NiFeO(PO4) (Pnma): theory against experiment

Volume. Experiment gives 10.75 Å³/atom (diffraction). Calculations give 10.82 Å³/atom with r2SCAN+U, 10.74 Å³/atom with r²SCAN and 10.72 Å³/atom with r2SCAN+U+rVV10.